{"compound": "Hf2TiSe3Te3", "space_group": "P3m1", "method": "rev-vdW-DF2", "formation energy from the elements [eV atom⁻¹]": -1.0}
{"compound": "Rb₃SbF₆", "space_group": "#146", "system": "+1% equibiaxial strain in (0001)", "method": "SevenNet-l3i5 (machine-learned potential)", "energy difference ΔE with respect to the unstrained lattice [meV/atom]": 0.703, "mean biaxial stress (tension positive) [GPa]": 0.508}
{"compound": "GeS₂", "space_group": "#122", "method": "RS-DDH", "calculated Eg^dir [eV]": 4.186}
{"compound": "Ag₃Co₄", "space_group": "#139", "system": "at the lattice parameters of Ir₄Ag₃", "method": "PBEsol", "DOS near EF (about ±0.2 eV) [states/eV per atom]": 0.786, "spin polarization ratio near the Fermi energy [%]": -58.47, "largest on-site spin moment [μB]": 1.775}
{"compound": "Bi₄Pt₄Zr₂Hf", "space_group": "#42", "method": "r²SCAN", "a-axis length [Å]": 9.223, "cell length b [Å]": 9.224, "unit-cell edge length c [Å]": 12.70, "density ρ [g/cm3]": 12.15, "⟨dNN⟩ [Å]": 2.743}
{"compound": "MgAu₂SiS₃Se", "space_group": "#8", "method": "r²SCAN", "strong-absorption onset (α = 10 μm⁻¹) [eV]": 2.593, "optical reflectance for 589 nm light [%]": 26.55, "589 nm refractive index": 3.117, "optical extinction coefficient at a wavelength of 589 nm": 0.159, "193 nm refractive index": 2.210, "optical extinction coefficient at a wavelength of 193 nm": 1.637}
{"compound": "C₅H₅ClIAs", "space_group": "#11", "system": "under 2 GPa pressure", "method": "PBEsol+D3(BJ)", "CBM effective mass [m0]": 1.52}
{"compound": "C₂₂H₂F₁₀O₂Se₃", "space_group": "#2", "method": "MS1", "remark": "doubtful", "hole effective mass (harmonic mean over directions) [m0]": 5.862}
{"compound": "orthorhombic WB", "system": "uniaxial strain ∥ [010]: +1.6%", "expt.": "WB (Cmcm): a = 3.135, b = 8.454, c = 3.066 Å (on the paper's own axes); unstrained WB (β, Cmcm): density 16 g/cm³", "method": "r²SCAN", "a-axis length [Å]": 3.145, "cell length b [Å]": 8.585, "unit-cell edge length c [Å]": 3.081, "density ρ [g/cm3]": 15.54, "⟨dNN⟩ [Å]": 2.088, "shortest W–neighbor distance in the first coordination shell [Å]": 2.316}
{"compound": "ordered Ta₀.₅Nb₀.₅N", "space_group": "#44", "method": "PBEsol", "hole effective mass (harmonic mean over directions) [m0]": 0.160}
{"compound": "Sr2Nb2O7", "space_group": "Cmc21", "system": "-1.5% biaxial strain in the (001) plane", "expt.": "unstrained Sr2Nb2O7 (layered perovskite, Cmc21): band gap 3.9 eV", "method": "HSE06", "calculated Eg^dir [eV]": 4.654}
{"compound": "SnZnAgNaS₄", "space_group": "#82", "system": "+1% equibiaxial strain in (100)", "method": "PET-OMAD-S (machine-learned potential)", "energy difference ΔE with respect to the unstrained lattice [meV/atom]": 0.594, "mean biaxial stress (tension positive) [GPa]": 0.408}
{"compound": "ZnCo₂Y", "space_group": "#51", "method": "LDA", "DOS near EF (about ±0.2 eV) [states/eV per atom]": 1.333, "spin polarization ratio near the Fermi energy [%]": -48.00, "largest on-site spin moment [μB]": 1.302}
{"compound": "Ga₆Mg₂N", "space_group": "#225", "method": "r²SCAN", "C11 [GPa]": 32.69, "C12 [GPa]": 52.39, "C44 [GPa]": -6.44}
{"compound": "NbWZr2S8", "space_group": "P3m1", "method": "LDA", "DOS near EF (about ±0.4 eV) [states/eV per atom]": 0.331}
{"compound": "Sc₂Ca₆O", "space_group": "#225", "method": "PBEsol", "incompressibility [GPa]": 29}
{"compound": "Cd₂Ba", "space_group": "#191", "method": "r²SCAN", "remark": "doubtful: it relaxed to a cell whose proportions differ from the given one's by over 8%", "atomic volume [Å^3/atom]": 34}
{"compound": "SnCd₂PbSe₄", "space_group": "#47", "method": "PBEsol", "atomic volume [Å^3/atom]": 25}
{"compound": "ScFeBi₂O₆", "space_group": "#123", "method": "PBEsol+SOC", "largest single-atom μ_orb (magnitude) [μB]": 0.094}
{"compound": "AlScY₂N₄", "space_group": "#119", "method": "PBEsol", "atomic volume [Å^3/atom]": 12}
{"compound": "CaBeO₂", "space_group": "#122", "system": "+1.5% equibiaxial strain in (001)", "method": "vdW-DF3-opt1", "atomic volume [Å^3/atom]": 10}
{"compound": "ScICl", "space_group": "#1", "method": "SG4", "calculated E_gap [eV]": 0.0}
{"compound": "ZrHfBa₂F₁₂", "space_group": "#21", "method": "HSE06", "atomic volume [Å^3/atom]": 15}
{"compound": "CuCaAs", "space_group": "#187", "method": "r²SCAN", "DOS near EF (about ±0.2 eV) [states/eV per atom]": 0.235, "Fermi velocity averaged over the Fermi surface [10⁵ m/s]": 4.010, "Voigt–Reuss–Hill shear modulus [GPa]": 43.52, "isotropic Young's modulus in the Voigt–Reuss–Hill (VRH) scheme [GPa]": 108.3, "C11 [GPa]": 167.0, "C12 [GPa]": 56.33}